Simulation summary

We ran PBEsol on cubic lithium antimonide (remark: without LO-TO splitting) and found that its highest phonon wavenumber at q = 0 (without LO–TO splitting) is 344 cm^-1. When L12 Pt3Ag is calculated with PBEsol (remark: doubtful), the mixing enthalpy (reference states: Pt and Ag, both in space group Fm-3m) is 33.43 meV atom⁻¹. We ran PET-OMAD-S (machine-learned potential) on NaCl-type lithium bromide (pressurized to 15 GPa) and found that its VRH shear modulus G is 32.34 GPa, its VRH Young's modulus is 84.46 GPa, its stiffness matrix element C11 is 154.1 GPa, its stiffness matrix element C12 is 31.70 GPa, its stiffness matrix element C44 is 20.49 GPa and its isotropic Poisson ratio (VRH) is 0.306. Measurements on LiBr (Fm-3m) at ambient pressure find a C11 of 39.4 GPa (300 K) and a Poisson's ratio of 0.256 (298 K, isotropic value quoted from compiled elastic data). Measurements on LiBr (NaCl structure, Fm-3m) at ambient pressure find a Young's modulus of 37.67 GPa (polycrystal, 298 K, Voigt-Reuss-Hill average of single-crystal constants, from single-crystal elastic constants). Measurements on LiBr (rock salt, Fm-3m) at ambient pressure find a shear modulus of 14.7 GPa (300 K, Hill average of single-crystal elastic constants, ultrasonic pulse), a C12 of 18.8 GPa (single crystal) and a C44 of 19.1 GPa (single crystal). We ran PBEsol on hexagonal RuWHfC (P-6m2) and found that its ΔE_f is -0.3 eV atom⁻¹.